Computed values

HSE06 gives Ca$_2$Al$_2$O$_5$ (No. 53) a computed least direct gap of 2.62 eV.
HSE06 gives Sr4InAs3Te (Pbam) a computed least direct gap of 1.53 eV and a computed band gap with spin-orbit coupling of 1.44 eV.
HSE06 predicts that Ca2(SO4)S (Pbcm) has a computed least direct gap of 3.94 eV.
Measurements on ZnO (P63mc) find a band gap of 3.4 eV (298 K). r2SCAN gives ZnO (Cmcm) a computed least direct gap of 1.66 eV.
HSE06 gives Ag$_2$SiSe$_3$ (No. 36) a computed least direct gap of 1.80 eV and a computed band gap with spin-orbit coupling of 1.47 eV.
HSE06 predicts that Ag3Mg2TaO6 (C2/m) has a computed least direct gap of 2.93 eV and a computed band gap with spin-orbit coupling of 2.91 eV.
HSE06 gives La2AlVO6 (C2/m) a computed least direct gap of 2.84 eV, a density of 6.56 g/cm³ and an energy above competing phases of 10 meV/atom.
HSE06 predicts that Ca2FeGaO5 (Pnma) has a computed least direct gap of 3.33 eV, a density of 4.28 g/cm³ and an energy above competing phases of 1 meV/atom.
HSE06 gives CsDySeS (No. 186) (remark: 4f levels left out) a computed least direct gap of 3.46 eV and a computed band gap with spin-orbit coupling of 2.61 eV.
When CuBS2 (I-42d) is measured, the band gap is 3.61 eV (powder, UV-Vis diffuse reflectance). HSE06 predicts that CuBS$_2$ (No. 4) has a computed least direct gap of 3.22 eV.
r2SCANh predicts that Sr3Nd4O9 (C2/m) (remark: 4f levels left out) has a computed least direct gap of 4.12 eV and a computed band gap with spin-orbit coupling of 4.07 eV.
HSE06 predicts that Cd(NH$_3$)$_2$Cl$_2$ (No. 12) has a computed least direct gap of 5.09 eV and a computed band gap with spin-orbit coupling of 5.08 eV.